Calculated properties

With DFT (r2SCAN), we obtain for β-quartz GeO2 a formation energy per atom of -1.71 eV/atom. Measurements on GeO2 (phase not stated) find a formation enthalpy of -580 kJ/mol (298 K).
Calculations on Mg2La3Cd intermetallic (Amm2, orthorhombic) with PET-OMat-S (machine-learned potential) yield a formation energy per atom of -0.11 eV/atom.
Calculations on ScSeCl (Pmmn) with DFT (r2SCAN) (remark: doubtful: it includes the strain energy of another functional's geometry) yield a formation energy per atom of -2.18 eV/atom.
With mBEEF, we obtain for the scandium niobium silicide ScNbSi (I4/mmm, tetragonal) (remark: doubtful: it includes the strain energy of another functional's geometry) a formation energy per atom of -0.61 eV/atom.
Calculations on TiRh4Al5 intermetallic (P4/mmm, tetragonal) with r²SCAN+SOC (remark: doubtful: it includes the strain energy of another functional's geometry) yield a formation energy per atom of -1.01 eV/atom.
With hybrid DFT (HSE06), we obtain for YScPd2 intermetallic (Fm-3m, cubic) (remark: doubtful: it includes the strain energy of another functional's geometry) a formation energy per atom of -1.01 eV/atom.
With MACE-MPA-0 (machine-learned potential), we obtain for ordered K0.5Na1.5O (Imma, orthorhombic) a formation energy per atom of -1.20 eV/atom.
Calculations on Ti4AlSb (C2/m) with DFT (r2SCAN) yield a formation energy per atom of -0.39 eV/atom.
Calculations on the cobalt rhodium antimonide CoRhSb4 (Pc, monoclinic) with PET-OMat-S (machine-learned potential) yield a formation energy per atom of -0.29 eV/atom.
With AM05, we obtain for Ba8Ag2AsP (C2/m) (remark: doubtful: it includes the strain energy of another functional's geometry) a formation energy per atom of -0.42 eV/atom.
Calculations on Pd3Bi (Pmma) with DFT (PBEsol) yield a formation energy per atom of -0.26 eV/atom.
With DFT (PBEsol), we obtain for the zinc telluride ZnTe (P6_3mc, hexagonal) a formation energy per atom of -0.40 eV/atom. When ZnTe (F-43m) is measured, the formation enthalpy is -119.2 kJ/mol (experimental value from handbooks).
With DFT (r2SCAN), we obtain for ordered ZnSe0.2Te0.8 (Cm, monoclinic) a formation energy per atom of -0.61 eV/atom.
Calculations on LaPdCuSn2 intermetallic (P2_1/m, monoclinic) with r²SCAN+SOC (remark: doubtful: it includes the strain energy of another functional's geometry) yield a formation energy per atom of -0.69 eV/atom.
With hybrid DFT (HSE06), we obtain for Ru3Rh4Co7 intermetallic (P3m1, trigonal) (remark: doubtful: it includes the strain energy of another functional's geometry) a formation energy per atom of 0.05 eV/atom.
With DFT (LDA), we obtain for the vanadium zinc aluminum carbide V4ZnAlC2 (P-6m2, hexagonal) (remark: doubtful: it includes the strain energy of another functional's geometry) a formation energy per atom of -0.50 eV/atom.
Calculations on SrAg2GeS4 (I222) with mBEEF (remark: doubtful: it includes the strain energy of another functional's geometry) yield a formation energy per atom of -0.85 eV/atom.
Calculations on K2Ag2GeS4 (Fddd) with DFT (r2SCAN) yield a formation energy per atom of -0.82 eV/atom.
With DFT (PBEsol), we obtain for BaSr3PBr5 (Imm2, orthorhombic) a formation energy per atom of -2.05 eV/atom.
With DFT (PBEsol), we obtain for Bi5As3Te6 (Pm, monoclinic) a formation energy per atom of -0.05 eV/atom.
Calculations on Ta4W5 intermetallic (I4/mmm, tetragonal) with DFT (PBEsol) yield a formation energy per atom of -0.08 eV/atom.
Calculations on the sodium silver carbide NaAgC2 (P4/mmm, tetragonal) with PBEsol+D3(BJ) (remark: doubtful: it includes the strain energy of another functional's geometry) yield a formation energy per atom of 0.58 eV/atom.
With HSE06+D3(BJ), we obtain for a sheet of Hf2TaS5Te (Cm) (1 layer) (remark: doubtful: it includes the strain energy of another functional's geometry) a formation energy per atom of -1.32 eV/atom.
With PET-MAD-S 1.6 (machine-learned potential), we obtain for the lithium radium silver arsenide LiRaAgAs2 (I-4m2, tetragonal) a formation energy per atom of -0.76 eV/atom.
With DFT (r2SCAN), we obtain for Cs2Zn2STe2 (C2/m, monoclinic) a formation energy per atom of -1.01 eV/atom.
With DFT (r2SCAN), we obtain for Ca2Ag (I4/mcm) a formation energy per atom of -0.22 eV/atom.
With hybrid DFT (HSE06), we obtain for the molybdenum nickel silicide MoNi2Si2 (P4/mbm, tetragonal) (remark: doubtful: it includes the strain energy of another functional's geometry) a formation energy per atom of -0.47 eV/atom.
With DFT (r2SCAN), we obtain for the barium hafnium fluoride BaHfF6 (Cmme, orthorhombic) (remark: doubtful: two programs disagree under PBEsol) a formation energy per atom of -4.24 eV/atom.
Calculations on Ta5W4Pd intermetallic (P4/mmm, tetragonal) with PET-MAD-S 1.6 (machine-learned potential) yield a formation energy per atom of -0.12 eV/atom.
With DFT (PBEsol), we obtain for Co5Ni4Cu2Ag intermetallic (Cm, monoclinic) a formation energy per atom of 0.14 eV/atom.
With GAM, we obtain for SrCoAsO6 (P312, trigonal) (remark: doubtful: it includes the strain energy of another functional's geometry) a formation energy per atom of -1.19 eV/atom.
With optB86b-vdW, we obtain for Co2PdNi2 intermetallic (R3m, rhombohedral) (remark: doubtful: it includes the strain energy of another functional's geometry) a formation energy per atom of 0.08 eV/atom.